Computed values

monoclinic NaMg2AlTe4 (Pc) by r²SCAN+rVV10 => compression modulus 34 GPa
monoclinic Sr2Cd2Bi3 (C2/m) by r²SCAN+rVV10 => computed VBM–CBM gap 0.00 eV
monoclinic Cd4ZnBe3S8(010) surface (Pc) by r²SCAN+rVV10 => E_surf 1.13 J m-2
α-WSi2 by HSE06 hybrid DFT => computed VBM–CBM gap 0.00 eV [measured: WSi2 (hexagonal, P6222): band gap 0.4 eV (film, from temperature dependence of resistivity, resistivity versus temperature)]
orthorhombic Sr2Ge (Pnma), (010) surface by r2SCAN meta-GGA => r²SCAN adsorption energy E_ads of molecularly adsorbed CH4 -0.14 eV
Y3AuO6 (P-1) by r2SCAN meta-GGA => atomic volume 13.6 A^3/atom
tetragonal SrZnO2 (P4/mmm) by HSE06 hybrid DFT => computed minimum vertical gap between the valence and conduction bands 1.03 eV, bandgap calculated with spin–orbit coupling (SOC) 0.59 eV [measured: SrZnO2 (Pnma): band gap 3.95 eV (nanostructure, optical absorption edge)]
cubic Fe2VGa (Fm-3m) by r²SCAN+rVV10 => theoretical density 8.02 g/cc, ΔE vs. competing phases 12 meV atom⁻¹, atomization energy per atom 4.63 eV/atom, density of states at the Fermi level 0.35 per eV per atom
orthorhombic ordered Zn2Ga0.5Al0.5AsSe2 (C222) by r2SCAN meta-GGA => formation energy from the elements -0.71 eV/atom
tetragonal Ni2CuZn4 (I4/mmm) by r2SCAN meta-GGA => atomic volume 12.2 A^3/atom
triclinic V4CoNi3Cu4 (P-1) by r2SCAN meta-GGA => theoretical density 8.21 g/cc, ΔE vs. competing phases 61 meV atom⁻¹, atomization energy per atom 4.48 eV/atom, density of states at the Fermi level 0.70 per eV per atom
tetragonal CrSi2 (I4/mmm) by r2SCAN meta-GGA => theoretical density 5.16 g/cc, ΔE vs. competing phases -123 meV atom⁻¹, atomization energy per atom 4.54 eV/atom, density of states at the Fermi level 0.05 per eV per atom [measured: CrSi2 (C40, P6222): density 4910 kg/m³, or 4.91 g/cm³]
B2 NiGa(110) surface, non-spin-polarized by r2SCAN meta-GGA => work function φ 4.83 eV
rhombohedral W3TeS5 (R3m) by HSE06 hybrid DFT => computed minimum vertical gap between the valence and conduction bands 1.18 eV, bandgap calculated with spin–orbit coupling (SOC) 0.70 eV
triclinic ordered K0.5Na0.5AlTeS(001) surface (P-1) by r²SCAN+rVV10 => electron affinity Eea calculated with a semilocal XC functional 2.54 eV, E_vac − E_VBM (semilocal DFT) 5.32 eV
orthorhombic MgV2O4(OH)2 (Pnma) by r2SCAN meta-GGA => theoretical density 3.63 g/cc, ΔE vs. competing phases 15 meV atom⁻¹, atomization energy per atom 5.27 eV/atom